Computed values

Crystal & Symmetry & Case & Functional & Remark & Result & measured \\
\hline
B33 NiTi & - & - & DFT (PBEsol) & - & D(E) averaged from about 0.2 eV below to about 0.2 eV above E$_F$ 0.697 states/eV per atom; ⟨v$_F$⟩ 2.046 10⁵ m/s & - \\
(100) Gd1 P2 Pd2 surface & No. 139 & 6.2 Å thick film & r2SCAN meta-GGA & doubtful & D(E) averaged from about 0.2 eV below to about 0.2 eV above E$_F$ 0.498 states/eV per atom; spin polarization near the Fermi level 26.19 % & - \\
Al4 As1 P3 & No. 215 & - & GFN1-xTB (tight binding) & - & V/N 21.4 Å^3/atom & - \\
(100) Mn1 Si4 Ta1 surface & No. 12 & 15.6 Å thick film & PET-OMat-S (machine-learned potential) & - & surface formation energy 1.35 J m-2 & - \\
(010) Ge2 S1 Te1 surface & No. 8 & 4.0 Å thick film & PET-OMat-S (machine-learned potential) & - & surface formation energy 0.17 J m-2 & - \\
half-Heusler TaFeSb & No. 216 & - & DFT (PBEsol) & - & theoretical largest eigenvalue gap in the neighborhood of the Fermi level 0.860 eV; theoretical energy gap between occupied and unoccupied states 0.860 eV & band gap = 0.53 eV (room-temperature FTIR reflectance) \\
cesium hexachlorogermanate (Cs$_2$GeCl$_6$) & No. 225 & (111)-oriented surface, 17.1 Å thick film & LAK & - & ionization potential 6.95 eV & - \\
Cd3HgS4 & Pm & - & r2SCAN meta-GGA & doubtful: it includes the strain energy of another functional's geometry & formation energy from the elements -0.64 eV per atom & - \\